PET-OMAD-S+D3(BJ) (machine-learned potential) gives W3Mo2S10 [Cm] (remark: without LO-TO splitting) a highest Γ-point phonon frequency of 450 cm^-1.
optB86b-vdW predicts that Ni₂B(010) surface [Pnma] (film thickness 9.6 Å) has an electron work function of 5.05 eV.
EAM (force field) gives Mo4Pd3Pt5 [C2] a B0 of 190 GPa.
PBEsol predicts that In₄TeS₃ [Fmm2] (remark: doubtful: the cell and its end members may not have kept one structure) has a formation energy referenced to the I4/mcm phases of InTe and InS of 26.09 meV atom⁻¹.
HSE06 predicts that Al(Ga) in Y₃GaN [R3̄m] (1 out of 7) has a mean density of states in a window of roughly ±0.4 eV centred on EF of 0.331 states/eV per atom.
r2SCAN predicts that Co₂Pt₂NiAl(010) surface [C2/m] (film thickness 3.7 Å) has a mean density of states in a window of roughly ±0.2 eV centred on EF of 0.858 states/eV per atom, a spin polarization ratio near the Fermi energy of -61.90 % and a largest local magnetic moment (spin contribution) of 2.064 μ_B.
r2SCAN gives PbSn2HgTe4 [P2/m] a mean density of states in a window of roughly ±0.4 eV centred on EF of 0.333 states/eV per atom.
r2SCAN predicts that Y₂Rh₂Zn [Immm] has a V/N of 19.8 Å³/atom.
r2SCAN predicts that Cu₂Pd₃O₈ [Imm2] (remark: doubtful: the cells may differ in a second way, such as a distortion that only some of them made, so their differences needn't come from the stated change) has a Voigt–Reuss–Hill shear modulus of 48.89 GPa and an isotropic Young's modulus in the Voigt–Reuss–Hill (VRH) scheme of 128.9 GPa.
HSE06 gives Si(Al) (14-fold site) in ScTiCu₄Al₂ [P4/mmm] (1 out of 8) a mean density of states in a window of roughly ±0.4 eV centred on EF of 0.227 states/eV per atom.
AM05 gives Pb substituting for In in Ba2In2O5 [C2/c] (1 in 8) (remark: doubtful: it includes the strain energy of another functional's geometry) a substitution energy E_sub of 1.58 eV.
r2SCAN gives Cu(W) in hexagonal WO₃ [P6/mmm] (1 out of 6) a cell length a of 7.344 Å, a unit cell dimension c of 3.799 Å, an average distance from the dopant site to its 6 nearest neighbors of 1.911 Å and an atomic volume change ΔΩ/Ω0 of -1.160 %.
HSE06 gives Liᵢ[0] in Ca₄Bi₆O₁₃ [Amm2] (simulation box of 46 atoms) a calculated largest spacing between adjacent energy levels near the Fermi level of 2.537 eV and a calculated energy gap between occupied and unoccupied states of 0.000 eV. Experimentally, undoped Ca4Bi6O13 (Amm2) has a band gap of 2.82 eV (powder, diffuse reflectance).
PBEsol predicts that Ir₂Si [Fm3̄m] has a V/N of 14.6 Å³/atom.
HSE06 predicts that RaGaAs(112̄0) surface [P3m1] (film thickness 13.1 Å) has a surface formation energy of 0.37 J/m².
MS-B86bl predicts that Nb2Mo [I4/mmm] (remark: doubtful: it includes the strain energy of another functional's geometry) has an E_f of -0.10 eV per atom.
r2SCAN predicts that the (10-10) surface of Zr2MoB6 [P6/mmm] (18.6 Å film) has a surface formation energy of 2.68 J/m².
SG4 predicts that Va(Hf)[0] (next to 2 Hf, 5 Sc and 5 Zr) in Sc₃Hf₄Zr₄ [P1̄] (44-atom simulation cell, with respect to the elemental phases) (remark: doubtful: it includes the strain energy of another functional's geometry) has an energy of formation of 2.11 eV.
PBEsol gives B substituting for C in Si3CGe2 [C2221] (1 in 4) a substitution energy E_sub of -0.04 eV.
r2SCAN predicts that O(Cl) (3-fold site) in Na₂Mn₃Cl₈ [R3̄m] (1 out of 16) has a net spin magnetisation per cell of 29 μ_B and a largest local magnetic moment (spin contribution) of 4.525 μ_B.
r2SCAN+rVV10 gives Pb₃SnSe₄(100) surface [I4/mmm] (film thickness 9.1 Å) a surface formation energy of 0.37 J/m².
HISS predicts that S(Se) in Zr₅Pb₃Se [P6₃/mcm] (1 out of 4) has a mean density of states in a window of roughly ±0.4 eV centred on EF of 0.339 states/eV per atom.
PBEsol gives Sr₂ScBiO₆ [P2₁/c] a Voigt–Reuss–Hill shear modulus of 73.87 GPa, an isotropic Young's modulus in the Voigt–Reuss–Hill (VRH) scheme of 187.9 GPa, a Poisson's ratio (Hill) of 0.272, a longitudinal sound velocity vl (polycrystalline) of 6.080 km/s and a S-wave velocity of the polycrystalline material of 3.403 km/s.
r2SCAN+rVV10 predicts that Nb₄CrN₅(001) surface [I4/m] (film thickness 4.3 Å) has a surface formation energy of 1.56 J/m².